rSCAN gives GaBP2 (P-4m2) (-0.5% biaxial strain in the (001) plane) a strain energy per atom of 0.607 meV per atom and a mean in-plane stress (negative in compression) of -1.179 GPa.
Tersoff (force field) gives SiGe7 (P-43m) a V/N of 22.3 Å3/atom.
GGA-PBEsol predicts that zinc blende boron monophosphide has a V/N of 11.5 Å3/atom. Experiment gives it a volume of 11.77 Å³/atom (diffraction).
AM05 predicts that rock salt yttrium monoselenide (Fm-3m) (remark: without LO-TO splitting) has an ω_max(Γ) of 212 cm^-1.
GGA-PBEsol gives Ca3SrS4 (Pm-3m) a bulk elastic modulus of 59 GPa.
PET-OMat-S (machine-learned potential) gives Mo2NbTa (Fm-3m) a Hill shear modulus of 57.27 GPa, a Hill-averaged Young's modulus of 157.9 GPa, a single-crystal elastic constant C11 of 342.5 GPa, a single-crystal elastic constant C12 of 154.3 GPa, a single-crystal elastic constant C44 of 40.58 GPa and a Poisson's ratio (Hill) of 0.379.
GGA-PBEsol predicts that HgCdTe2 (R3m) has a bulk elastic modulus of 42 GPa.
GGA-PBEsol gives O3-RhNaO2 ((11-20) plane strained biaxially by +1%) a bulk elastic modulus of 121 GPa.
PET-MAD-S 1.6 (machine-learned potential) gives cubic BAs (F-43m) (-2.25% uniaxial strain along [110], other dimensions held) a strain energy per atom of 6.909 meV per atom and a uniaxial stress (+ tensile, − compressive) of -7.326 GPa.
GFN1-xTB (tight binding) predicts that BN (Fmm2) (-3% biaxial strain in the (010) plane) has a V/N of 8.8 Å3/atom. In the lab, unstrained BN (F-43m) shows a volume of 5.91 Å³/atom (diffraction).
r²SCAN predicts that VNbCB (P3m1) (on the lattice of VNbCN) has a density of states within about 0.2 eV of the Fermi energy of 0.458 states/eV per atom, a Fermi velocity averaged over the Fermi surface of 4.320 10⁵ m/s, a free-carrier plasma energy averaged over all directions of 4.928 eV, an in-plane Drude plasma frequency of 5.226 eV, a Drude ħω_p (c-axis component) of 4.271 eV and an orientation-averaged ρλ product of 9.616 10⁻¹⁶ Ω m².
r²SCAN gives AuPdSiSb (P3m1) a V/N of 19.6 Å3/atom.
GGA-PBE gives Ir2AgTi (P4/mmm) a V/N of 15.2 Å3/atom.
HSE gives α-CsCl (Pm-3m) (at 1.5 GPa) a calculated smallest direct gap of 6.516 eV. Measurements on CsCl (Pm-3m) at ambient pressure find a band gap of 8.3 eV.
LDA gives AlGaP2 (P-4m2) a V/N of 19.9 Å3/atom.
r²SCAN predicts that hcp elemental cadmium (P63/mmc) ((10-10) plane strained biaxially by -1.5%) has a V/N of 21.3 Å3/atom. Experimentally, unstrained Cd (P63/mmc) has a volume of 21.59 Å³/atom (diffraction).